Calculated properties

With r2SCAN, at 300 K with vibrations, we obtain for orthorhombic tricopper germanide a vibrationally corrected r²SCAN volume at 300 K of 12.60 Å³ per atom. Calculations on YZr3N4 (C2/m) with r2SCAN, at 300 K with vibrations yield a vibrationally corrected r²SCAN volume at 300 K of 12.70 Å³ per atom. Calculations on ScPtAl (#62) with r2SCAN, at 300 K with vibrations yield a vibrationally corrected r²SCAN volume at 300 K of 17.64 Å³ per atom. With r2SCAN, at 300 K with vibrations, we obtain for ZrMoN (#129) a vibrationally corrected r²SCAN volume at 300 K of 13.56 Å³ per atom. Calculations on Zr2TiC3 (P-3m1) with r2SCAN, at 300 K with vibrations yield a vibrationally corrected r²SCAN volume at 300 K of 12.22 Å³ per atom. Calculations on NiGaSn (#216) with r2SCAN, at 300 K with vibrations yield a vibrationally corrected r²SCAN volume at 300 K of 17.45 Å³ per atom. Calculations on Zr6N5 (#12) with r2SCAN, at 300 K with vibrations yield a vibrationally corrected r²SCAN volume at 300 K of 13.32 Å³ per atom. Calculations on spinel zinc cobaltite with r2SCAN, at 300 K with vibrations yield a vibrationally corrected r²SCAN volume at 300 K of 9.44 Å³ per atom. Calculations on MAX-phase Ti2GaN with r2SCAN, at 300 K with vibrations yield a vibrationally corrected r²SCAN volume at 300 K of 13.03 Å³ per atom. With r2SCAN+rVV10, at 300 K with vibrations, we obtain for lambda-lanthanum orthoborate a vibrationally corrected r²SCAN volume at 300 K of 12.41 Å³ per atom. In experiments on it, the volume is 12.52 Å³/atom (diffraction). With r2SCAN+rVV10, at 300 K with vibrations, we obtain for Rh2NbGa (I4/mmm) a vibrationally corrected r²SCAN volume at 300 K of 14.71 Å³ per atom. Calculations on Cu2CdSiSe4 (#31) with r2SCAN+rVV10, at 300 K with vibrations yield a vibrationally corrected r²SCAN volume at 300 K of 22.31 Å³ per atom. With r2SCAN, at 300 K with vibrations, we obtain for Ti2SiN (P63/mmc) a vibrationally corrected r²SCAN volume at 300 K of 12.37 Å³ per atom. Calculations on calcium magnesium orthosilicate olivine with r2SCAN, at 300 K with vibrations yield a vibrationally corrected r²SCAN volume at 300 K of 12.31 Å³ per atom. In the lab, it shows a volume of 12.24 Å³/atom (diffraction). With r2SCAN, at 300 K with vibrations, we obtain for BiSc3Te2 (#71) a vibrationally corrected r²SCAN volume at 300 K of 26.40 Å³ per atom. With r2SCAN, at 300 K with vibrations, we obtain for hafnium lead carbide MAX phase a vibrationally corrected r²SCAN volume at 300 K of 18.10 Å³ per atom. With r2SCAN, at 300 K with vibrations, we obtain for Mn2CrO4 (#15) a vibrationally corrected r²SCAN volume at 300 K of 10.90 Å³ per atom. With r2SCAN, at 300 K with vibrations, we obtain for K2EuWO4(PO4) (#73) a vibrationally corrected r²SCAN volume at 300 K of 16.63 Å³ per atom. As measured, it has a volume of 16.31 Å³/atom (293 K, diffraction). With r2SCAN, at 300 K with vibrations, we obtain for A15 Nb3Sb a vibrationally corrected r²SCAN volume at 300 K of 18.54 Å³ per atom. Measurements on Nb3Sb (Pm-3n) find a volume of 18.24 Å³/atom (diffraction). Calculations on Ag2ZnSiTe4 (#82) with r2SCAN, at 300 K with vibrations yield a vibrationally corrected r²SCAN volume at 300 K of 30.16 Å³ per atom. Calculations on CaNi3Ga2 (#191) with r2SCAN+rVV10, at 300 K with vibrations yield a vibrationally corrected r²SCAN volume at 300 K of 14.81 Å³ per atom. Calculations on Sr2ScSbO6 (#14) with r2SCAN, at 300 K with vibrations yield a vibrationally corrected r²SCAN volume at 300 K of 13.18 Å³ per atom. With r2SCAN, at 300 K with vibrations, we obtain for Heusler Ru2MnSi (Fm-3m) a vibrationally corrected r²SCAN volume at 300 K of 12.83 Å³ per atom. With r2SCAN+rVV10, at 300 K with vibrations, we obtain for zinc-blende gallium(III) antimonide a vibrationally corrected r²SCAN volume at 300 K of 28.61 Å³ per atom. With r2SCAN+rVV10, at 300 K with vibrations, we obtain for Cs4PbCl6 (R-3c) a vibrationally corrected r²SCAN volume at 300 K of 38.18 Å³ per atom. With r2SCAN+rVV10, at 300 K with vibrations, we obtain for In16BiAs15 (#217) a vibrationally corrected r²SCAN volume at 300 K of 28.82 Å³ per atom. With r2SCAN, at 300 K with vibrations, we obtain for ScAlGe (#63) a vibrationally corrected r²SCAN volume at 300 K of 18.11 Å³ per atom. Calculations on Hf3Nb2Ga3 (#193) with r2SCAN, at 300 K with vibrations yield a vibrationally corrected r²SCAN volume at 300 K of 18.50 Å³ per atom. In the lab, it shows a volume of 18.30 Å³/atom (diffraction). Calculations on KSr2BiF8 (I4/mmm) with r2SCAN, at 300 K with vibrations yield a vibrationally corrected r²SCAN volume at 300 K of 16.59 Å³ per atom. With r2SCAN, at 300 K with vibrations, we obtain for Sc4Ga3Si (#25) a vibrationally corrected r²SCAN volume at 300 K of 19.67 Å³ per atom. Calculations on orthorhombic calcium zirconium trioxide with r2SCAN, at 300 K with vibrations yield a vibrationally corrected r²SCAN volume at 300 K of 13.04 Å³ per atom. Experimentally, it has a volume of 12.87 Å³/atom (diffraction). Calculations on trizinc divanadate (Zn3V2O8) (#64) with r2SCAN, at 300 K with vibrations yield a vibrationally corrected r²SCAN volume at 300 K of 11.22 Å³ per atom.